First-principles data

B2 VRu (space group Pm-3m), +1% biaxial strain in the (001) plane by DFT-PBE -> volume 13.6 Å³ per atom; vs observed: unstrained VRu (Pm-3m): volume = 13.37 Å³/atom (diffraction)
In2Ga3As3P2 (space group R3m) by DFT (LDA) -> volume 23.2 Å³ per atom
I10 Ni1 Y6 (space group P-1, no. 2) by PET-OMat-S (machine-learned potential) -> volume 38.5 Å³ per atom; vs observed: volume = 36.06 Å³/atom (293 K, diffraction)
Mn1 S1 (space group I-4m2, no. 119), +1% biaxial strain in the (001) plane by DFT-PBEsol -> volume 19.4 Å³ per atom; vs observed: unstrained Mn1 S1 (F-43m): volume = 21.95 Å³/atom (diffraction)